Calculated properties

(11-20) MgSiN2 surface [P3m1], 10.8 Å thick film
functional: DFT-LDA
electron affinity: 3.18 eV

(110) rutile TiO2 surface, 9.7 Å thick film
functional: DFT (PBEsol)
surface energy: 0.85 J/m²
experiment: TiO2 (rutile, P42/mnm): mean surface energy = 2.2 J/m² (calorimetry)

Al3P2As [P3m1], (11-20) surface, 7.8 Å film
functional: DFT (PBE)
remark: doubtful: it includes the strain energy of another functional's geometry
surface energy: 0.80 J/m²

Ag3CuO2 [R-3m]
functional: optB88-vdW
volume: 17.2 Å³ per atom

MoW, (001)-cut slab, ~13 Å thick ({110} of the parent cubic lattice), outermost Mo replaced by Re
functional: DFT (PBEsol)
remark: doubtful: the average over energy may be far from the value at the Fermi level itself, and can even change the other way
density of states within about 0.2 eV of the Fermi level: 0.712 states/eV per atom

NiPS3 [C2/m]
functional: DFT-LDA
remark: not the ground state
density of states within about 0.2 eV of the Fermi level: 0.620 states/eV per atom
spin polarisation near the Fermi level: 3.86 %
largest spin moment on one atom: 0.880 μB
experiment: ordered moment = 1.05 μB (monoclinic layered honeycomb, for Ni, quoted from earlier experiment)

ZrHfSi2O8 [I-4m2], neutral Si monovacancy (site 2 of 2), 36-atom supercell
functional: PW91
net spin moment of the cell: 4 μB
largest spin moment on one atom: 0.803 μB

Ni2Pd3Co [C2/m]
functional: EAM (force field)
remark: without LO-TO splitting
highest zone-center phonon frequency: 259 cm⁻¹